DFT results

| Compound | Space group | System | Theory | Remark | Result | measured |
|---|---|---|---|---|---|---|
| Na2TiSe3 | Imm2 | on the lattice of Ag2TiSe3 | r2SCAN | - | calculated bandgap 1.88 eV | - |
| MoCoPt2 | Cmcm | - | LDA | - | near-Fermi-level density of states (DOS, window half-width ≈ 0.4 eV) 1.150 states/eV per atom; near-EF spin polarization -10.52 %; max. atomic spin moment ms 0.689 μ_B | - |
| BeHg₂TeSe₂ | Cmc2₁, no. 36 | - | HISS | - | electron effective mass 0.11 m0 | - |
| Sc₅C₃N | P6₃mc, no. 186 | - | r2SCAN | - | volume per atom 15.6 Å³ per atom | - |
| Au2Ga2S3Se | C2 | - | HSE06 | - | enthalpy of formation -0.46 eV/atom | - |
| MnIr₃Al₂ | P3̄m1, no. 164 | - | r2SCAN | - | near-Fermi-level density of states (DOS, window half-width ≈ 0.4 eV) 0.297 states/eV per atom; near-EF spin polarization 60.64 %; max. atomic spin moment ms 3.827 μ_B | - |
| NbOIBr | P1 | - | LDA | doubtful | enthalpy of formation -1.76 eV/atom | - |
| EuOH | R3̄m, no. 166 | - | PBEsol | - | density 7.092 g/cm³; mean nearest-neighbour (NN) spacing 2.300 Å; cell length a 3.819 Å; c lattice constant 18.79 Å; avg. NN distance at the H site (10 neighbors) 2.550 Å | - |
| CaF₂ (calcium fluoride) | Fm3̄m, no. 225 | uniaxially strained by -0.75% along [111] | r2SCAN | - | volume per atom 13.5 Å³ per atom | unstrained CaF2 (Fm-3m): volume = 13.58 Å³/atom (diffraction) |
| Sn7Pb | P-43m | - | SG4 | - | longitudinal sound speed in the polycrystalline material 3.289 km/s; S-wave velocity of the polycrystalline material 1.777 km/s; Debye temperature from elastic wave velocities 179.5 K | - |
| ordered In₀.₅Al₀.₅P₀.₇₅As₀.₂₅ | P3m1, no. 156 | in the Ga₂Al₂P₃As lattice | r2SCAN | - | lowest optical-branch frequency at the BZ center (negative for an imaginary mode) 35.74 cm^-1; mean clamped-ion dielectric constant 8.336; direction-averaged n(0) 2.887 | - |
| Cd₂AlPN₄ | Pmn2₁, no. 31 | - | HISS | - | calculated bandgap 3.13 eV | - |